First-principles data

According to MACE-MPA-0 (machine-learned potential), MgCrO4 in I41/amd has a volume per atom of 12.0 Å³/atom. Measurements on MgCrO4 (Cmcm) find a volume of 11.78 Å³/atom (diffraction).
At the DFT-PBE level, RuSi2 in Fm-3m shows a volume per atom of 15.2 Å³/atom.
According to DFT-PBEsol, anatase-type ZrO2 has a volume per atom of 14.2 Å³/atom. As measured, ZrO2 (P21/c) has a volume of 11.88 Å³/atom (diffraction).
According to DFT (r2SCAN), ZrNbSi2 in Pmc21 has a volume per atom of 16.5 Å³/atom.